Simulation summary

When CuPdSi2Ge2 (space group R3m, No. 160) is calculated with DFT (PBE), the calculated band-gap energy is 0.00 eV.
We ran rev-vdW-DF2 on neutral v_W in NbWTe4 (niobium tungsten telluride) (space group P-6m2, No. 187) (24-atom cell, from the pure elements) and found that its defect formation enthalpy ΔHf is 2.23 eV.
We ran vdW-DF on a neutral Si vacancy (10-fold site) in ZrTa2Si6 (space group C222) (36-atom cell) and found that its density of states within about 0.4 eV of the Fermi energy is 0.329 states/eV per atom.
When the Mg-Cu compound MgCu3 (space group R-3m, No. 166) is calculated with EAM (force field), the atomic volume is 14.9 Å³ per atom.
When Nb_Zr in HfZr2AlC4 (hafnium zirconium aluminum carbide) (space group Pmmm, No. 47) (25% Nb) is calculated with LDA (VWN), the density of states within about 0.4 eV of the Fermi energy is 0.291 states/eV per atom.
We ran r2SCAN+D4 on N_O (site 1 of 2) in Mg2SiO4 (space group P-3m1, No. 164) (1 in 24) and found that its substitutional energy is 6.12 eV.
When Ti_V (site 2 of 2) in a sheet of V2MoO8 (vanadium molybdenum oxide) (1 in 6) is calculated with r2SCAN meta-GGA (remark: doubtful), the ionization potential (IP) is 8.80 eV.
When the (010) surface of ScAl5N6 (space group C2/m) (13.2 Å film) is calculated with SevenNet-0+D3(BJ) (machine-learned potential), the specific surface energy is 4.03 J m⁻².
When the (010) surface of Ir-Cu-Al compound IrCu5Al4 (space group C2/m, No. 12) (6.0 Å film) is calculated with PET-OMat-S (machine-learned potential), the specific surface energy is 1.37 J m⁻².
When a sheet of ZrSSe (space group P3m1) (2 layers) is calculated with HSE06 hybrid DFT, the calculated min. direct gap is 1.953 eV.
When an ultrathin sheet of BiSbIBr5 is calculated with DFT (PBE) (remark: doubtful: the cell and its end members may not have kept one structure), the ΔE_mix vs. isostructural 2D BiSbI6 and 2D BiSbBr6 is 1.152 meV/atom.
We ran r2SCAN meta-GGA on rock-salt PbSe(001) surface (9.3 Å film) and found that its mean nearest-neighbour distance is 2.988 Å, its slab thickness d between the centres of the outermost atoms is 6.037 Å and its shortest interatomic contact is 2.957 Å.
We ran AM05 on the (10-11) surface of corundum-type In2O3 (space group R-3c) (9.2 Å film) and found that its specific surface energy is 1.50 J m⁻².
We ran DFT (PBE) on Se_Cl in B1 KCl (1 in 16) and found that its total spin moment per cell is 1 Bohr magnetons and its maximum atom-resolved spin moment is 0.933 Bohr magnetons.
When Hf2S (hafnium sulfide) (space group P63/mmc, No. 194) (under -0.8% of biaxial strain in the (0001) plane) is calculated with WC, the density of states within about 0.4 eV of the Fermi energy is 0.439 states/eV per atom.
We ran DFT (PBEsol) on the (100) surface of TiNiGe2 (space group Pmn21) (9.7 Å film) and found that its density of states within about 0.2 eV of the Fermi energy is 0.554 states/eV per atom.
We ran DFT (PBEsol) on the (100) surface of AgCuO (silver copper oxide) (space group P4322, No. 95) (4.4 Å film) and found that its specific surface energy is 0.70 J m⁻².
We ran DFT (PBEsol) on Zr2MoWO10 (space group Cm) and found that its a is 7.814 Å, its length of lattice vector b is 7.542 Å, its c-axis length is 7.126 Å and its lattice parameter β (conventional cell) is 115.1 °.
We ran DFT (PBEsol) on neutral v_Sc in BiScO2Te (space group Fmm2, No. 42) (under -2% of biaxial strain in the (110) plane (on the ordered crystal's own axes), 25-atom cell) and found that its average outward displacement of the defect's nearest neighbors is 0.159 Å and its maximum host-atom displacement Δr_max is 0.177 Å.
When neutral v_O in α-SnO (under +0.5% of biaxial strain in the (001) plane, 32-atom cell) is calculated with PBE+D3(BJ), the density of states within about 0.4 eV of the Fermi energy is 0.054 states/eV per atom.
In experiments on HfTiO4 (orthorhombic alpha-PbO2 type, disordered, Pbcn), the formation enthalpy is -2034 kJ/mol, or -3.513 eV/atom (powder, 298 K, oxide-melt solution calorimetry with tabulated oxide enthalpies). We ran MACE-MPA-0+D3(BJ) (machine-learned potential) on ordered Hf0.5Ti0.5O2 (space group Pmmm, No. 47) and found that its ΔHf is -3.45 eV atom⁻¹.
We ran PBE+D3(BJ) on the (001) surface of GeSiO4 (space group C2) (6.3 Å film) and found that its ionization potential (IP) is 8.07 eV.
We ran RPBE+D3 on ordered SiSe0.5S1.5 (space group Cm, No. 8) (remark: doubtful: it includes the strain energy of another functional's geometry) and found that its SiSe2–SiS2 mixing energy (Ibam endmembers as reference) is 4.056 meV/atom.
When an ultrathin sheet of TiHfN2Cl2 (space group P21/m, No. 11) (1 layer) is calculated with PBE+D3(BJ), the mean nearest-neighbour distance is 2.192 Å, the separation of the outermost nuclei along the surface normal is 5.720 Å, the a is 3.379 Å and the length of lattice vector b is 8.038 Å.